Calculated properties

Q: What does hybrid DFT (HSE06) give for Mg4TeSeS10 in P-1 (remark: doubtful: it includes the strain energy of another functional's geometry)?
A: The mixing enthalpy with respect to C2/c Mg<sub>2</sub>TeS<sub>5</sub> and C2/c Mg<sub>2</sub>SeS<sub>5</sub> is -2.606 meV atom⁻¹.

Task: estimate the sX-LDA result for neutral iodine on the tellurium site in K<sub>2</sub>TeBr<sub>4</sub>I<sub>2</sub> in I4/m (simulation box of 36 atoms).
Answer: calculated maximum bandgap in the neighbourhood of the Fermi energy 0.918 eV, calculated E<sub>LUMO</sub> − E<sub>HOMO</sub> 0.918 eV, net spin magnetisation per cell 1 Bohr magnetons and highest spin magnetic moment among all atomic sites 0.310 Bohr magnetons

Q: What does r²SCAN+rVV10 give for Fe substituting for Ti (site 2 of 2) in HfTi2SiO8 in Cmm2 (1 in 4)?
A: The ΔE<sub>sub</sub> is 6.13 eV.

Task: estimate the SevenNet-0+D3(BJ) (machine-learned potential) result for Zn<sub>2</sub>CdHgTe<sub>3</sub>Se in Cm.
Answer: transverse sound velocity v<sub>t</sub> of the polycrystalline aggregate 1.336 km s⁻¹ and Debye temperature derived from elastic moduli 144.8 K

Task: estimate the DFT (r2SCAN) result for the (110) surface plane of MgScPtAu in F-43m (film thickness 9.2 Å).
Answer: workfunction 3.91 eV

Task: estimate the DFT (LDA) result for Y3Ir2Pd in Cmmm.
Answer: near-Fermi-level density of states (DOS, window half-width ≈ 0.4 eV) 0.449 states/eV per atom

Task: estimate the TM result for indium on the silicon site in Zr<sub>2</sub>Si<sub>2</sub>TeSe in P4mm (1/8 substitution).
Answer: near-Fermi-level density of states (DOS, window half-width ≈ 0.4 eV) 0.250 states/eV per atom

Task: estimate the hybrid DFT (HSE06) result for the (11-20) surface plane of VW<sub>2</sub>CN<sub>2</sub> in P-6m2 (film thickness 4.3 Å) (remark: doubtful: it includes the strain energy of another functional's geometry).
Answer: surface energy per unit area 3.64 J/m^2

Q: What does hybrid DFT (HSE06) give for MgSc<sub>2</sub>Au in P4/mmm?
A: The C<sub>33</sub> is 135.8 GPa, the C<sub>44</sub> is 75.82 GPa and the Poisson's ratio (Hill) is 0.214.

Q: What does HLE17 give for the (11-20) surface plane of BaPdAg<sub>2</sub> in R-3m (film thickness 9.3 Å)?
A: The workfunction is 3.57 eV.

Task: estimate the r²SCAN+SOC result for niobium on the silicon site in β-molybdenum disilicide (1/18 substitution).
Answer: calculated E<sub>LUMO</sub> − E<sub>HOMO</sub> 0.000 eV

Task: estimate the PET-OMat-S (machine-learned potential) result for RhNi<sub>4</sub>Cu<sub>4</sub> in I4/mmm.
Answer: Voigt–Reuss–Hill shear modulus 69.37 GPa, Hill-averaged Young's modulus 183.8 GPa, C<sub>11</sub> 296.4 GPa, C<sub>12</sub> 81.24 GPa, C<sub>13</sub> 148.8 GPa and C<sub>33</sub> 223.9 GPa

Task: estimate the hybrid DFT (HSE06) result for Tl<sub>2</sub>MnCl<sub>2</sub>Br<sub>4</sub> in I4/mmm.
Answer: calculated energy gap 0.98 eV

Task: estimate the HSE06+D3(BJ) result for In<sub>2</sub>PbGeTe<sub>2</sub> in Cm (remark: doubtful: it includes the strain energy of another functional's geometry).
Answer: mixing enthalpy with respect to R-3m InGeTe and R-3m InPbTe -3.300 meV atom⁻¹

Task: estimate the sX-LDA result for a two-dimensional crystal of LiScI<sub>4</sub> in C2/m (4 layers thick).
Answer: calculated energy gap 2.32 eV

Task: estimate the hybrid DFT (HSE06) result for a thin (001)-oriented layer of Ca<sub>2</sub>PtAs<sub>2</sub> (thickness ≈ 10 Å, indices referred to the ordered cell, Bi substituted for the outermost As).
Answer: calculated energy gap 0.00 eV

Task: estimate the r²SCAN+SOC result for the (001) surface plane of AuInTe<sub>2</sub> in I-42m (film thickness 6.9 Å).
Answer: VBM depth below vacuum 5.82 eV

Task: estimate the hybrid DFT (HSE06) result for iodine on the tellurium site (site 1 of 7) in W<sub>4</sub>STe<sub>7</sub> in P3m1 (1/28 substitution) (remark: doubtful: it includes the strain energy of another functional's geometry).
Answer: ΔE<sub>sub</sub> 1.44 eV

Q: What does DFT-PBEsol give for cadmium on the palladium site (site 2 of 4) in Pd<sub>9</sub>NiSn<sub>2</sub> in P4/mmm (2.78% Cd substitution)?
A: The near-Fermi-level density of states (DOS, window half-width ≈ 0.4 eV) is 0.985 states/eV per atom, the degree of spin polarisation around E<sub>F</sub> is -19.09 % and the highest spin magnetic moment among all atomic sites is 0.558 Bohr magnetons.

Task: estimate the mTASK result for carbon on the nitrogen site (site 2 of 3) in Ga<sub>2</sub>AlN<sub>3</sub> in Cc (1/24 substitution).
Answer: net spin magnetisation per cell 1 Bohr magnetons and highest spin magnetic moment among all atomic sites 0.356 Bohr magnetons

Q: What does HSE06+D3 give for a sheet of HfTiS4 in C2/m (3 layers)?
A: The cleavage energy E<sub>cl</sub> is 0.28 J/m^2.

Q: What does DFT (r2SCAN) give for As substituting for Ni in PdNiGe in P4/nmm (1 in 8)?
A: The lattice parameter a is 3.638 angstrom, the c lattice constant is 6.332 angstrom, the average distance from the dopant site to its 8 nearest neighbors is 2.574 angstrom and the change in average atomic volume is 3.494 %.

Q: What does DFT (r2SCAN) give for silicon on the phosphorus site (site 1 of 6) in In<sub>2</sub>GaP<sub>3</sub> in Cm (16.7% Si substitution)?
A: The lattice parameter a is 15.22 angstrom, the b-axis length is 4.050 angstrom, the c lattice constant is 9.796 angstrom, the average distance from the dopant site to its 4 nearest neighbors is 2.494 angstrom and the change in average atomic volume is 1.218 %.

Task: estimate the RS-DDH result for S substituting for Br in Cs4Cl3Br in Pm-3m (1 in 4).
Answer: net spin magnetisation per cell 1 Bohr magnetons and highest spin magnetic moment among all atomic sites 0.508 Bohr magnetons

Q: What does DFT-PBEsol give for Mg6CdZnO8 in C2/m?
A: The bulk modulus K is 157 GPa.

Task: estimate the DFT (r2SCAN) result for the (111) surface of Sc2CrH6 in Fm-3m (3.7 Å film).
Answer: conduction band minimum below the vacuum level 2.27 eV

Q: What does HISS give for the (11-20) surface of CsNiBr3 in P63/mmc (7.4 Å film)?
A: The highest spin magnetic moment among all atomic sites is 1.694 Bohr magnetons.

Q: What does r²SCAN+D3(BJ) give for a neutral vacancy on the barium sublattice in double perovskite Ba<sub>2</sub>CdTeO<sub>6</sub> (simulation box of 30 atoms)?
A: The net spin magnetisation per cell is 2 Bohr magnetons and the highest spin magnetic moment among all atomic sites is 0.199 Bohr magnetons.

Task: estimate the DFT-PBEsol result for La<sub>2</sub>BiTe in R-3m.
Answer: volume 34.0 Å³/atom

Task: estimate the DFT-PBEsol result for the (100) surface plane of copper indium telluride in Pmn2<sub>1</sub> (film thickness 4.4 Å).
Answer: calculated E<sub>g</sub>^dir 0.588 eV
In the lab, bulk CuInTe2 (I-42d) shows a band gap of 1.06 eV.

Task: estimate the DFT (LDA) result for sulfur on the arsenic site (site 2 of 5) in Ga<sub>2</sub>Al<sub>4</sub>As<sub>5</sub>Sb in Cm (1/15 substitution) (remark: doubtful: it includes the strain energy of another functional's geometry).
Answer: ΔE<sub>sub</sub> -0.21 eV

Task: estimate the rVV10 result for Ta<sub>2</sub>WMo<sub>2</sub>S<sub>10</sub> in Cm.
Answer: volume 19.0 Å³/atom